Task: estimate the DFT (PBE) result for Ti3HfCN3 [P4mm, no. 99].
Answer: calculated band gap 0.0 eV

Q: What does PBE0@PBE give for Al3P2N [Cmc21]?
A: The calculated band gap is 3.4 eV.

Task: estimate the HSE06@PBE result for MgZnO2 [R-3m] (+4.5% biaxial strain in the (0001) plane).
Answer: calculated band gap 3.9 eV
Experiment gives MgZnO2 (alloy, P63mc) a band gap of 4.5 eV (film).

Q: What does DFT (PBEsol) give for fluorite-type strontium chloride [Fm-3m, no. 225]?
A: The calculated band gap is 5.3 eV.
Experimentally, it has a band gap of 7.5 eV (Cl K and L2).

Q: What does DFT-LDA give for LiNiBC [P4/nmm] (on the lattice of YNiBC)?
A: The calculated band gap is 0.0 eV.

Task: estimate the HSE06@PBE result for BN (boron nitride) [F-43m, no. 216] (-2% (110) biaxial strain).
Answer: calculated band gap 5.6 eV
In experiments on unstrained BN (cubic, F-43m), the band gap is 6.17 eV (single crystal, indirect, estimated from luminescence, cathodoluminescence).

Task: estimate the DFT (PBE) result for TaIrRh2 [P4/mmm].
Answer: calculated band gap 0.0 eV

Q: What does PBEsol0 give for zinc-blende GaP [F-43m] (+1.5% biaxial strain in the (001) plane, other dimensions held)?
A: The calculated band gap is 2.8 eV.
As measured, unstrained GaP (cubic, F-43m) has a band gap of 2.26 eV (300 K).